Relaxed structures from a DFT study of Na on Pb's site in PbSe (Fm-3m)

They can include metastable forms and reference structures, such as a clean host or a free molecule. Learned potentials proposed many of the starting structures, and made any amorphous part.

A periodic cell (NaPb26Se27, charge -1), relaxed in r2SCAN+rVV10:
54
Lattice="9.2109 0 -9.2109 0 9.2109 -9.2109 9.2109 9.2109 0" pbc="T T T"
Se 9.208 9.213 -15.377
Pb 12.255 9.21 -15.366
Se 12.278 12.286 -15.354
Se 15.342 15.345 -15.341
Pb 9.21 3.05 -12.257
Pb 6.145 6.146 -12.273
Se 9.217 6.131 -12.28
Pb 12.273 6.154 -12.282
Se 6.141 9.213 -12.286
Pb 9.191 9.212 -12.309
Se 12.294 9.211 -12.295
Pb 15.36 9.212 -12.261
Pb 6.151 12.279 -12.269
Se 9.216 12.294 -12.283
Pb 12.272 12.268 -12.281
Se 15.352 12.29 -12.28
Se 12.29 15.344 -12.289
Pb 6.171 3.044 -9.208
Se 9.213 3.055 -9.209
Pb 12.254 3.053 -9.218
Se 6.142 6.128 -9.205
Pb 9.207 6.104 -9.219
Se 12.283 6.13 -9.215
Se 3.047 9.211 -9.213
Pb 6.119 9.211 -9.227
Se 9.214 9.212 -9.213
Pb 12.307 9.212 -9.199
Se 15.375 9.211 -9.208
Se 6.142 12.298 -9.206
Pb 9.212 12.319 -9.216
Se 12.28 12.292 -9.215
Pb 6.168 15.378 -9.21
Se 9.211 15.368 -9.212
Pb 12.248 15.37 -9.219
Pb 9.202 3.046 -6.174
Pb 12.261 6.142 -6.158
Pb 15.38 9.211 -6.175
Pb 12.265 12.277 -6.154
Pb 9.199 15.377 -6.181
Se 6.131 3.078 -6.131
Se 3.07 6.135 -6.141
Se 9.207 6.125 -6.138
Pb 6.138 6.15 -6.145
Se 6.118 9.212 -6.118
Pb 9.22 9.21 -6.123
Se 12.285 9.211 -6.141
Pb 6.137 12.272 -6.146
Se 9.206 12.295 -6.141
Se 3.078 3.08 -3.08
Se 6.144 6.137 -3.066
Pb 9.207 6.158 -3.051
Se 9.213 9.211 -3.049
Pb 12.249 9.211 -3.044
Na 9.217 9.211 -0.011

A periodic cell (NaPb26Se27, charge +1), relaxed in r2SCAN+rVV10:
54
Lattice="9.2109 0 -9.2109 0 9.2109 -9.2109 9.2109 9.2109 0" pbc="T T T"
Pb 12.305 12.305 -18.418
Se 8.667 9.212 -16.151
Pb 12.273 9.212 -15.345
Se 12.236 12.271 -15.344
Pb 15.296 12.343 -15.296
Se 15.287 15.343 -15.291
Pb 9.207 3.102 -12.31
Pb 12.263 6.125 -12.266
Se 9.201 6.152 -12.318
Pb 9.243 9.213 -12.257
Se 12.278 9.211 -12.275
Pb 15.339 9.209 -12.284
Se 9.201 12.274 -12.312
Pb 12.264 12.296 -12.264
Se 12.279 15.367 -12.279
Pb 6.139 6.095 -12.218
Pb 6.143 12.323 -12.217
Se 15.346 12.265 -12.232
Se 6.144 9.209 -12.094
Se 9.386 9.21 -9.392
Se 9.256 3.102 -9.256
Pb 9.252 6.048 -9.267
Pb 9.26 12.375 -9.26
Se 9.254 15.325 -9.258
Pb 6.24 3.102 -9.152
Se 6.172 6.107 -9.151
Se 12.311 6.148 -9.2
Se 3.213 9.208 -9.169
Pb 6.125 9.207 -9.171
Pb 12.247 9.209 -9.245
Se 12.315 12.271 -9.2
Pb 6.232 15.312 -9.161
Pb 12.299 15.319 -9.211
Se 6.172 12.316 -9.15
Se 16.151 9.208 -8.669
Pb 9.153 3.112 -6.239
Se 9.149 6.106 -6.174
Se 9.151 12.312 -6.174
Pb 9.147 15.317 -6.248
Se 6.078 3.081 -6.079
Pb 6.08 6.079 -6.09
Pb 12.21 6.1 -6.146
Se 3.021 6.155 -6.134
Pb 9.163 9.214 -6.131
Se 12.086 9.214 -6.14
Pb 12.214 12.326 -6.143
Se 5.939 9.211 -5.945
Pb 15.086 9.213 -5.882
Se 9.169 9.214 -3.216
Se 3.068 3.054 -3.068
Pb 9.203 6.119 -3.102
Pb 12.256 9.21 -3.051
Se 6.134 6.153 -3.027
Na 0.415 0.019 -0.418

A periodic cell (NaPb26Se27, charge -1), relaxed in r2SCAN+rVV10 with forces of up to 0.12 eV/Å left:
54
Lattice="9.2109 0 -9.2109 0 9.2109 -9.2109 9.2109 9.2109 0" pbc="T T T"
Se 9.265 9.211 -15.361
Se 12.348 12.285 -15.32
Se 15.417 15.346 -15.311
Se 6.192 9.218 -12.25
Pb 9.185 9.198 -12.336
Se 12.364 9.217 -12.273
Pb 12.243 12.256 -12.346
Se 12.357 15.352 -12.257
Pb 15.321 15.35 -12.345
Se 9.284 6.129 -12.247
Se 9.282 12.301 -12.248
Se 15.421 12.291 -12.244
Pb 9.178 6.09 -9.277
Pb 6.114 9.199 -9.265
Pb 15.349 12.238 -9.273
Pb 9.181 12.307 -9.273
Pb 12.207 15.362 -9.283
Se 9.28 3.046 -9.178
Se 6.207 6.13 -9.176
Se 12.36 6.132 -9.182
Se 3.108 9.21 -9.198
Se 9.272 9.213 -9.186
Pb 12.298 9.199 -9.236
Se 15.434 9.213 -9.193
Se 6.211 12.289 -9.176
Se 12.359 12.294 -9.187
Se 9.28 15.372 -9.178
Pb 9.181 3.037 -6.235
Pb 6.115 6.136 -6.206
Pb 12.245 6.123 -6.214
Pb 3.033 9.2 -6.217
Pb 9.219 9.196 -6.152
Pb 15.373 9.191 -6.227
Pb 6.109 12.254 -6.211
Pb 12.252 12.263 -6.215
Pb 9.175 15.36 -6.242
Se 6.208 3.074 -6.101
Se 3.137 6.138 -6.11
Se 9.283 6.132 -6.105
Se 6.197 9.211 -6.096
Se 12.351 9.209 -6.11
Se 9.279 12.299 -6.104
Pb 6.116 3.046 -3.129
Pb 3.03 6.14 -3.129
Pb 9.175 6.158 -3.113
Pb 6.141 9.195 -3.107
Pb 12.226 9.193 -3.09
Pb 9.177 12.238 -3.112
Se 3.145 3.078 -3.045
Se 6.209 6.138 -3.033
Se 9.271 9.214 -3.028
Pb 3.007 3.033 -0.063
Pb 6.142 6.155 -0.064
Na 9.186 9.198 -0.068

A periodic cell (NaPb63Se64, charge -1), relaxed in r2SCAN+rVV10:
128
Lattice="-12.2813 0 12.2813 0 12.2813 12.2813 -12.2813 12.2813 0" pbc="T T T"
Pb -0.046 3.023 2.998
Se -3.111 3.062 3.035
Se -6.182 6.132 3.033
Pb -3.111 6.129 3.024
Se -9.253 9.202 3.032
Pb -6.191 9.208 3.022
Se -12.31 12.274 3.02
Pb -9.289 12.271 2.996
Se -6.182 3.062 6.104
Pb -3.109 3.055 6.101
Se -9.253 6.132 6.103
Pb -6.185 6.131 6.101
Se -3.114 6.131 6.104
Pb -0.045 6.129 6.104
Se -12.324 9.202 6.103
Pb -9.263 9.208 6.094
Se -6.184 9.202 6.102
Pb -3.112 9.207 6.1
Se -15.389 12.272 6.11
Pb -12.329 12.273 6.053
Se -9.248 12.273 6.1
Pb -6.182 12.273 6.104
Se -12.323 15.343 6.104
Pb -9.262 15.337 6.097
Se -9.252 3.061 9.175
Pb -6.186 3.054 9.177
Se -12.323 6.128 9.172
Pb -9.263 6.129 9.175
Se -6.183 6.131 9.172
Pb -3.109 6.13 9.177
Se -15.392 9.203 9.175
Pb -12.327 9.206 9.17
Se -9.252 9.198 9.169
Pb -6.186 9.207 9.175
Se -3.113 9.2 9.174
Pb -0.048 9.232 9.195
Se -18.457 12.272 9.177
Pb -15.387 12.271 9.18
Se -12.307 12.272 9.176
Pb -9.256 12.272 9.178
Se -6.168 12.272 9.177
Pb -3.084 12.271 9.203
Se -15.393 15.341 9.175
Pb -12.326 15.338 9.173
Se -9.25 15.347 9.171
Pb -6.184 15.336 9.174
Se -12.323 18.417 9.171
Pb -9.262 18.414 9.175
Pb -9.289 3.023 12.24
Se -15.395 6.128 12.245
Pb -12.325 6.086 12.242
Se -9.247 6.124 12.243
Pb -6.183 6.129 12.242
Se -18.464 9.202 12.243
Pb -15.397 9.206 12.241
Se -12.319 9.206 12.247
Pb -9.259 9.208 12.24
Se -6.176 9.199 12.244
Pb -3.09 9.233 12.238
Pb -18.513 12.272 12.237
Pb -12.317 12.274 12.248
Se -9.238 12.274 12.245
Na -0.045 12.269 12.238
Se -18.463 15.343 12.244
Pb -15.394 15.337 12.242
Pb -9.259 15.337 12.241
Se -6.173 15.346 12.245
Pb -3.085 15.31 12.241
Se -15.396 18.417 12.245
Se -9.246 18.423 12.243
Pb -6.181 18.417 12.242
Pb -12.327 18.456 12.24
Pb -9.287 21.52 12.24
Se -12.311 3.047 12.256
Se -21.545 12.274 12.255
Se -15.389 12.272 12.258
Pb -6.132 12.27 12.25
Se -3.079 12.274 12.256
Se -12.317 15.339 12.25
Se -12.312 21.499 12.255
Se -12.323 6.124 15.32
Pb -9.259 6.127 15.307
Se -15.397 9.199 15.316
Pb -12.327 9.209 15.307
Se -9.247 9.197 15.319
Pb -6.184 9.204 15.305
Se -18.466 12.273 15.319
Pb -15.387 12.272 15.31
Se -12.32 12.274 15.327
Pb -9.26 12.272 15.306
Se -6.17 12.273 15.324
Pb -3.075 12.273 15.281
Se -21.534 15.343 15.315
Pb -18.47 15.337 15.306
Se -15.396 15.347 15.318
Pb -12.326 15.337 15.308
Se -9.246 15.35 15.321
Pb -6.181 15.341 15.309
Se -18.464 18.413 15.315
Pb -15.393 18.414 15.306
Se -12.323 18.423 15.32
Pb -9.259 18.42 15.307
Se -15.392 21.483 15.315
Pb -12.326 21.521 15.28
Se -12.323 9.199 18.39
Pb -9.261 9.204 18.383
Se -15.389 12.272 18.399
Pb -12.315 12.271 18.431
Se -9.243 12.272 18.396
Pb -6.175 12.273 18.391
Se -18.464 15.342 18.385
Pb -15.394 15.337 18.383
Se -12.323 15.346 18.394
Pb -9.259 15.341 18.386
Se -21.534 18.413 18.384
Pb -18.466 18.411 18.383
Se -15.395 18.414 18.385
Pb -12.326 18.417 18.387
Se -18.464 21.482 18.384
Pb -15.39 21.489 18.383
Se -12.31 12.274 21.487
Pb -9.285 12.273 21.49
Se -15.393 15.344 21.456
Pb -12.327 15.311 21.482
Se -18.464 18.413 21.454
Pb -15.389 18.413 21.46
Se -21.534 21.484 21.455
Pb -18.466 21.489 21.458

A periodic cell (NaPb26Se27, charge -1), relaxed in HSE06:
54
Lattice="9.2109 0 -9.2109 0 9.2109 -9.2109 9.2109 9.2109 0" pbc="T T T"
Pb 12.256 9.21 -15.372
Se 12.279 12.286 -15.353
Se 9.208 9.211 -15.345
Se 15.346 15.347 -15.343
Pb 9.209 3.046 -12.254
Pb 6.145 6.148 -12.275
Se 9.216 6.128 -12.279
Pb 12.267 6.155 -12.278
Se 6.136 9.213 -12.287
Pb 9.19 9.21 -12.295
Se 12.303 9.212 -12.302
Pb 15.366 9.211 -12.263
Pb 6.149 12.276 -12.272
Se 9.214 12.297 -12.28
Pb 12.268 12.267 -12.277
Se 15.353 12.289 -12.28
Se 12.289 15.346 -12.287
Pb 6.173 3.045 -9.21
Pb 12.248 3.048 -9.217
Se 9.212 3.084 -9.21
Se 6.143 6.128 -9.205
Pb 9.205 6.117 -9.22
Se 12.282 6.127 -9.213
Se 3.078 9.211 -9.213
Pb 6.13 9.21 -9.231
Se 9.213 9.212 -9.213
Pb 12.291 9.213 -9.197
Se 15.344 9.212 -9.207
Se 6.142 12.296 -9.206
Pb 9.212 12.305 -9.214
Se 12.281 12.294 -9.214
Se 9.211 15.339 -9.211
Pb 12.243 15.375 -9.219
Pb 9.204 3.046 -6.177
Pb 12.262 6.146 -6.158
Pb 6.142 6.153 -6.151
Pb 15.384 9.211 -6.179
Pb 6.142 12.269 -6.151
Pb 12.266 12.274 -6.154
Pb 9.201 15.377 -6.182
Se 6.134 3.077 -6.133
Se 3.07 6.135 -6.141
Se 9.208 6.126 -6.139
Se 6.119 9.212 -6.119
Pb 9.224 9.212 -6.136
Se 12.287 9.211 -6.136
Se 9.207 12.296 -6.141
Se 3.077 3.078 -3.077
Se 6.144 6.137 -3.067
Se 9.212 9.212 -3.078
Pb 9.207 6.163 -3.047
Pb 12.241 9.211 -3.038
Pb 6.169 6.166 -0.002
Na 9.213 9.211 -0.005

A periodic cell (NaPb26Se27, net moment 1 μB), relaxed in HSE06:
54
Lattice="9.2109 0 -9.2109 0 9.2109 -9.2109 9.2109 9.2109 0" pbc="T T T"
Pb 9.206 6.186 -15.382
Se 9.207 9.212 -15.356
Pb 12.265 9.215 -15.369
Pb 9.206 12.239 -15.383
Se 12.282 12.299 -15.35
Se 15.358 15.335 -15.35
Se 9.212 6.115 -12.275
Pb 6.137 6.161 -12.29
Pb 12.271 6.169 -12.281
Se 6.138 9.213 -12.285
Pb 9.186 9.211 -12.299
Se 12.304 9.212 -12.302
Pb 6.137 12.26 -12.288
Se 9.209 12.314 -12.283
Pb 12.265 12.254 -12.289
Se 15.35 12.301 -12.282
Se 12.284 15.334 -12.277
Se 9.21 3.11 -9.209
Se 6.144 6.115 -9.211
Pb 9.204 6.134 -9.215
Se 12.288 6.111 -9.204
Pb 3.033 6.185 -9.217
Pb 15.372 6.183 -9.217
Se 3.065 9.211 -9.213
Pb 6.119 9.21 -9.24
Se 9.21 9.211 -9.207
Pb 12.296 9.211 -9.195
Se 15.355 9.211 -9.206
Pb 15.373 12.234 -9.22
Se 6.136 12.312 -9.214
Pb 9.2 12.287 -9.217
Se 12.28 12.307 -9.208
Se 9.217 15.314 -9.202
Pb 6.143 6.166 -6.152
Pb 15.389 9.21 -6.188
Pb 6.137 12.258 -6.157
Pb 12.275 12.262 -6.151
Se 6.146 3.087 -6.14
Se 3.074 6.124 -6.136
Se 9.219 6.111 -6.132
Pb 12.277 6.161 -6.149
Se 6.121 9.212 -6.119
Pb 9.233 9.213 -6.122
Se 12.285 9.21 -6.137
Se 9.214 12.309 -6.139
Se 3.072 3.089 -3.067
Se 6.143 6.124 -3.066
Pb 6.151 9.209 -3.062
Se 9.215 9.213 -3.064
Pb 9.205 6.184 -3.044
Pb 12.238 9.211 -3.038
Pb 9.202 12.235 -3.044
Pb 3.033 3.029 -0.007
Na 9.209 9.212 -0.002

A periodic cell (NaPb26Se27, charge +1), relaxed in HSE06:
54
Lattice="9.2109 0 -9.2109 0 9.2109 -9.2109 9.2109 9.2109 0" pbc="T T T"
Se 8.632 9.212 -16.146
Se 12.233 12.273 -15.345
Pb 15.294 12.351 -15.295
Se 15.287 15.346 -15.288
Pb 9.206 3.105 -12.31
Se 9.203 6.145 -12.317
Pb 12.261 6.122 -12.267
Se 12.279 9.211 -12.277
Se 9.203 12.281 -12.314
Pb 12.262 12.299 -12.265
Se 12.277 15.372 -12.278
Pb 6.14 6.094 -12.215
Pb 9.247 9.213 -12.221
Pb 6.144 12.324 -12.214
Se 15.345 12.27 -12.228
Se 6.131 9.208 -12.096
Se 9.373 9.211 -9.378
Se 9.255 3.13 -9.255
Pb 9.257 6.054 -9.272
Pb 12.215 9.21 -9.251
Pb 9.264 12.37 -9.266
Se 9.254 15.294 -9.256
Pb 12.305 3.099 -9.208
Se 12.312 6.142 -9.203
Se 3.245 9.209 -9.172
Pb 6.12 9.207 -9.192
Se 12.316 12.278 -9.203
Pb 6.237 15.294 -9.153
Pb 12.3 15.317 -9.211
Pb 6.247 3.121 -9.146
Se 6.173 6.109 -9.15
Se 6.17 12.317 -9.149
Se 16.145 9.207 -8.636
Pb 9.14 15.3 -6.254
Pb 9.146 3.13 -6.245
Se 9.149 6.105 -6.171
Se 9.15 12.312 -6.173
Se 6.076 3.077 -6.077
Pb 6.078 6.071 -6.089
Pb 12.208 6.099 -6.149
Se 3.017 6.152 -6.133
Pb 3.098 9.211 -6.133
Pb 9.184 9.214 -6.125
Se 12.089 9.214 -6.128
Pb 12.211 12.327 -6.145
Se 5.952 9.211 -5.958
Pb 15.085 9.212 -5.881
Se 9.172 9.213 -3.247
Se 3.067 3.05 -3.066
Pb 9.203 6.115 -3.102
Pb 6.126 9.21 -3.106
Pb 12.254 9.211 -3.051
Se 6.135 6.149 -3.022
Na 0.419 0.014 -0.422

A periodic cell (NaPb26Se27, charge -1), relaxed in DD-RSH-CAM:
54
Lattice="9.2109 0 -9.2109 0 9.2109 -9.2109 9.2109 9.2109 0" pbc="T T T"
Se 9.208 9.211 -15.353
Pb 12.256 9.21 -15.373
Se 12.279 12.286 -15.354
Se 15.345 15.346 -15.343
Pb 9.21 3.046 -12.253
Pb 6.145 6.148 -12.275
Se 9.216 6.127 -12.281
Pb 12.269 6.154 -12.279
Se 6.135 9.213 -12.287
Pb 9.191 9.21 -12.295
Se 12.303 9.212 -12.303
Pb 15.367 9.211 -12.263
Pb 6.148 12.276 -12.272
Se 9.215 12.299 -12.282
Pb 12.269 12.268 -12.278
Se 15.353 12.289 -12.28
Se 12.289 15.345 -12.287
Pb 6.173 3.045 -9.21
Pb 12.248 3.048 -9.217
Se 9.212 3.076 -9.21
Se 6.142 6.128 -9.205
Pb 9.205 6.116 -9.22
Se 12.283 6.126 -9.213
Se 3.07 9.211 -9.213
Pb 6.13 9.21 -9.23
Se 9.212 9.212 -9.213
Pb 12.291 9.213 -9.197
Se 15.352 9.212 -9.208
Se 6.141 12.297 -9.206
Pb 9.212 12.307 -9.214
Se 12.282 12.295 -9.215
Se 9.211 15.348 -9.211
Pb 6.17 15.377 -9.212
Pb 12.243 15.376 -9.219
Pb 9.203 3.046 -6.178
Pb 12.263 6.146 -6.157
Pb 6.141 6.152 -6.15
Pb 15.383 9.211 -6.178
Pb 12.266 12.275 -6.154
Pb 9.201 15.377 -6.182
Se 6.133 3.077 -6.133
Se 3.07 6.135 -6.141
Se 9.207 6.125 -6.139
Se 6.119 9.212 -6.119
Pb 9.223 9.212 -6.135
Se 12.287 9.21 -6.135
Pb 6.141 12.269 -6.15
Se 9.206 12.297 -6.14
Se 3.077 3.078 -3.077
Se 6.144 6.137 -3.067
Se 9.212 9.212 -3.07
Pb 9.207 6.164 -3.046
Pb 12.241 9.211 -3.038
Na 9.213 9.211 -0.005

A periodic cell (NaPb26Se27, net moment 1 μB), relaxed in DD-RSH-CAM:
54
Lattice="9.2109 0 -9.2109 0 9.2109 -9.2109 9.2109 9.2109 0" pbc="T T T"
Pb 9.206 6.186 -15.382
Se 9.208 9.212 -15.365
Pb 12.264 9.214 -15.37
Pb 9.206 12.24 -15.384
Se 12.282 12.3 -15.35
Se 15.357 15.334 -15.349
Se 9.212 6.113 -12.277
Pb 6.137 6.161 -12.289
Pb 12.271 6.168 -12.281
Se 6.136 9.213 -12.287
Pb 9.187 9.211 -12.3
Se 12.306 9.212 -12.303
Pb 6.138 12.26 -12.288
Se 9.209 12.316 -12.284
Pb 12.266 12.255 -12.289
Se 15.35 12.302 -12.282
Se 12.285 15.333 -12.278
Se 9.21 3.101 -9.209
Se 6.143 6.113 -9.211
Pb 9.204 6.132 -9.215
Se 12.288 6.109 -9.204
Pb 3.033 6.185 -9.218
Pb 15.373 6.182 -9.216
Se 3.056 9.211 -9.213
Pb 6.117 9.211 -9.239
Se 9.21 9.211 -9.207
Pb 12.298 9.211 -9.196
Se 15.364 9.211 -9.208
Pb 15.373 12.235 -9.22
Se 6.135 12.314 -9.214
Pb 9.2 12.29 -9.217
Se 12.281 12.309 -9.209
Se 9.216 15.323 -9.203
Pb 6.143 6.165 -6.152
Pb 15.388 9.21 -6.187
Pb 6.137 12.258 -6.157
Pb 12.275 12.262 -6.151
Se 6.145 3.089 -6.139
Se 3.073 6.123 -6.137
Se 9.219 6.109 -6.131
Pb 12.277 6.161 -6.149
Se 6.12 9.212 -6.118
Pb 9.233 9.212 -6.12
Se 12.287 9.21 -6.136
Se 9.214 12.311 -6.138
Se 3.073 3.09 -3.068
Se 6.143 6.123 -3.066
Pb 6.152 9.209 -3.061
Se 9.214 9.213 -3.054
Pb 9.206 6.183 -3.043
Pb 12.239 9.21 -3.039
Pb 9.203 12.236 -3.044
Pb 3.033 3.029 -0.007
Na 9.209 9.212 -0.002

A periodic cell (NaPb26Se27, charge +1), relaxed in DD-RSH-CAM:
54
Lattice="9.2109 0 -9.2109 0 9.2109 -9.2109 9.2109 9.2109 0" pbc="T T T"
Se 8.641 9.213 -16.151
Pb 12.285 9.212 -15.343
Se 12.233 12.272 -15.344
Pb 15.296 12.347 -15.296
Se 15.288 15.347 -15.289
Pb 9.207 3.102 -12.307
Se 9.203 6.145 -12.32
Pb 12.262 6.122 -12.267
Se 12.279 9.211 -12.277
Se 9.203 12.281 -12.315
Pb 12.263 12.3 -12.266
Se 12.278 15.374 -12.278
Pb 6.14 6.097 -12.217
Pb 9.246 9.213 -12.236
Pb 6.144 12.321 -12.214
Se 15.345 12.268 -12.227
Se 6.133 9.208 -12.093
Se 9.378 9.211 -9.384
Se 9.255 3.122 -9.255
Pb 9.254 6.058 -9.269
Pb 9.262 12.366 -9.263
Se 9.254 15.302 -9.257
Pb 12.302 3.096 -9.208
Se 6.17 6.108 -9.152
Se 12.313 6.142 -9.203
Se 3.245 9.208 -9.17
Pb 6.134 9.208 -9.18
Pb 12.228 9.21 -9.249
Se 6.168 12.318 -9.15
Se 12.319 12.278 -9.203
Pb 6.235 15.305 -9.154
Pb 12.297 15.32 -9.211
Pb 6.245 3.111 -9.147
Se 16.15 9.206 -8.645
Pb 9.141 15.31 -6.252
Pb 9.148 3.12 -6.242
Se 9.15 6.104 -6.17
Se 9.152 12.313 -6.171
Se 6.077 3.075 -6.078
Pb 6.079 6.075 -6.091
Pb 12.209 6.101 -6.149
Se 3.016 6.154 -6.133
Pb 9.171 9.214 -6.14
Se 12.085 9.214 -6.13
Pb 12.212 12.325 -6.145
Se 5.944 9.211 -5.952
Pb 15.086 9.211 -5.883
Se 9.171 9.214 -3.246
Se 3.068 3.048 -3.067
Pb 9.203 6.118 -3.099
Pb 6.125 9.21 -3.083
Se 6.134 6.15 -3.022
Pb 12.254 9.211 -3.05
Na 0.423 0.014 -0.425
